Simulation summary

hafnium mononitride [P63/mmc] by GGA-PBE -> N(E) within ~0.2 eV of EF 0.256 states/eV per atom, polycrystalline shear modulus in the Voigt-Reuss-Hill approximation 173.6 GPa, Hill-averaged Young's modulus 427.0 GPa, elastic stiffness c11 535.4 GPa, elastic stiffness c12 141.3 GPa, elastic stiffness c13 113.1 GPa; vs measured: HfN (Fm-3m): shear modulus 141 GPa (isotropic average); HfN (rock salt, Fm-3m): Young's modulus 411 GPa
AlScLu2O6 [I4/m], pressure: 6 GPa by GGA-PBEsol -> cell volume per atom 10.5 Å³/atom
magnesium cobaltite [Pmmn] by r²SCAN -> me* 1.14 m₀
MgZn4O5 [Cm], +1% biaxial strain in the (100) plane by r²SCAN -> cell length a 10.69 Å, cell parameter along the b axis 3.264 Å, lattice constant c 7.972 Å, ρ_calc 5.082 g/cm³, ⟨dNN⟩ 1.974 Å, shortest Mg–neighbor distance in the first coordination shell 1.965 Å
ordered In0.4Ga0.6P [R3m] by GGA-PBEsol -> E_form -0.30 eV/atom
In3AlO6 [R3], +1.6% biaxial strain in the (0001) plane, other dimensions held by GGA-PBEsol -> calculated Eg^dir 1.608 eV
NbTiCN [R3m] by GGA-PBEsol -> N(E) within ~0.2 eV of EF 0.340 states/eV per atom, mean Fermi velocity ⟨vF⟩ 6.425 10⁵ m/s
Bi3SbTe6, sheet, +0.8% biaxial strain in its plane by r²SCAN (remark: doubtful) -> hole effective mass (harmonic mean over directions) 0.564 m₀
V2SSe3 [P3m1], on the lattice of Mo2SSe3 by GGA-PBEsol -> net magnetization 0.28 μB per atom
CoFe4 [Fmmm], under uniaxial strain of +1% in the [010] direction by GGA-PBE -> net magnetization 2.30 μB per atom
CdSiSe2 [P-6m2] by DFT-LDA -> elastic stiffness c44 17.78 GPa
NiPd4PtSi3 [Pm] by RPBE -> E_form -0.56 eV/atom
aluminium oxyfluoride [Pmmn] by PBE+D3(BJ) (remark: without LO-TO splitting) -> maximum zone-center phonon frequency (no LO-TO splitting) 826 cm⁻¹
Ga3AlN4 [C2/m], on the lattice of Sc3AlN4 by r²SCAN -> me* 0.24 m₀
ordered Zr0.25Ti0.75O2 [P2/m] by GGA-PBEsol -> calculated electronic band gap 1.86 eV
In2GaAlO6 [P-6m2], +1% biaxial strain in the (0001) plane by GGA-PBEsol -> cell volume per atom 11.4 Å³/atom
FeVN2 [P-4m2], under uniaxial strain of -3% in the [100] direction by GGA-PBEsol -> lattice constant c 4.258 Å, ρ_calc 5.736 g/cm³, ⟨dNN⟩ 1.840 Å, shortest N–neighbor distance in the first coordination shell 1.825 Å, longest N bond length in the first coordination shell 1.874 Å, average lateral strain 1.181 %
VMgSrO4 [I4mm] by GGA-PBE -> net magnetization 0.12 μB per atom
TaTi [Cmmm], under uniaxial strain of +1.5% in the [100] direction by GGA-PBE -> N(E) within ~0.2 eV of EF 1.736 states/eV per atom, mean Fermi velocity ⟨vF⟩ 3.606 10⁵ m/s
lutetium tantalate [P-4m2] by GGA-PBE -> cell volume per atom 11.2 Å³/atom; vs measured: LuTaO4 (P2/c): volume 11.92 Å³/atom (diffraction)
tin carbide [I-4m2], with the lattice vectors of GeC by GGA-PBEsol -> ⟨dNN⟩ 1.890 Å, mean first-shell distance ⟨R⟩ for the Sn site 1.979 Å
molybdenum disulphide, 2D sheet, uniaxial strain εxx = -0.5%, x ∥ shortest lattice vector by GGA-PBE -> E_strained − E_unstrained 0.353 meV/atom, in-plane uniaxial stress (+ tensile, − compressive) -0.636 N/m
K6Si2O7 [P21/c], under uniaxial strain of +2.4% in the [010] direction by GGA-PBEsol -> E_strained − E_unstrained 1.781 meV/atom, σ (uniaxial, tension positive) 1.377 GPa
AlYN2 [I41/amd], with the lattice vectors of YScN2 by PET-OMat-S (machine-learned potential) (remark: without LO-TO splitting) -> maximum zone-center phonon frequency (no LO-TO splitting) 480 cm⁻¹